Calculated properties

With LAK, we obtain for cervantite (diantimony tetroxide) a lattice parameter along the a axis of 5.519 Å, a unit-cell parameter b of 4.890 Å and a cell parameter along the c axis of 11.968 Å. As measured, SbO2 (Pna21) has a = 5.444, b = 4.809, c = 11.769 Å (cervantite (orthorhombic), 300 K, powder XRD full-profile refinement, on the paper's own axes).
Calculations on Heusler Ru2HfSn (Fm-3m) with HSEsol yield a calculated minimum direct energy gap of 0.39 eV.
With PET-OMATPES (a learned potential that was trained on r²SCAN), at its own relaxed structure and not DFT's, we obtain for YGa2 (P6/mmm, no. 191) an atomic volume of 20.8 Å^3/atom. In the lab, it shows a volume of 21.05 Å³/atom (diffraction).
Calculations on alpha-SnSe (Pnma) with B3LYP yield a lattice parameter along the a axis of 12.720 Å, a unit-cell parameter b of 4.174 Å and a cell parameter along the c axis of 5.045 Å. In the lab, it shows a = 11.501, b = 4.153, c = 4.445 Å (orthorhombic Pnma layered, 295 K, earlier experimental crystal structure, on the paper's own axes).